First-principles data

crystal	space group	system	theory	remark	result	expt.
Br3ClNaOV	P1, No. 1	-	rVV10	-	shear modulus (Hill average) 11.16 GPa; Young's modulus (Hill average) 27.10 GPa; Poisson's ratio (Hill average) 0.214; longitudinal speed of sound in a polycrystal 2.906 km/s; transverse speed of sound in a polycrystal 1.753 km/s	-
Ca3F2Sn	Cmcm, No. 63	-	r2SCAN	doubtful: two programs disagree under PBEsol	electron effective mass 0.63 m_e	-
B6GaTi2	R-3m, No. 166	-	r2SCAN	-	density 4.872 g/cm³; mean distance to the nearest neighbour 1.953 Å; lattice constant a 5.205 Å; lattice constant c 10.04 Å; mean distance from the Ti site to its 12 nearest neighbours 2.410 Å	-
CsRb3Sr2Ca2As4	Fmm2	at 1.5 GPa	r²SCAN0	-	computed band gap 2.8 eV	-
LuO2ScY6	Fm-3m, No. 225	-	LAK	-	formation energy -1.2 eV/atom	-
GaMn	P2_13, No. 198	external pressure of 15 GPa	HSE06	-	density of states within about 0.2 eV of the Fermi level 0.428 states/eV per atom; spin polarisation near the Fermi level -63.08 %; largest spin moment on one atom 3.576 μB	-
Be3Se4Zn	P-43m, No. 215	external pressure of 12 GPa	HSE06	-	computed smallest direct gap 3.316 eV	-
B1 zinc monoxide	-	-	r²SCAN50	-	volume 9 Å³/atom	ZnO (P63mc): volume = 11.90 Å³/atom (298 K, diffraction)
trigonal dilithium hexafluorozirconate	-	-	PBEsol	without LO-TO splitting	highest zone-center phonon 571 cm-1	-
Ca2SnTe3	Immm, No. 71	+2% [010] uniaxial strain, lateral dimensions fixed	PBEsol	-	energy relative to the unstrained cell 3.884 meV/atom; uniaxial stress, positive in tension 1.896 GPa	-
CdCN2 (cadmium carbodiimide)	R-3m, No. 166	+3.6% [11-20]/[1-100] shear strain	r²SCAN+D3(BJ)	-	static dielectric constant 11	-
ordered CsCl0.5Br0.5	P4/mmm, No. 123	-	HSE06	-	volume 47 Å³/atom	-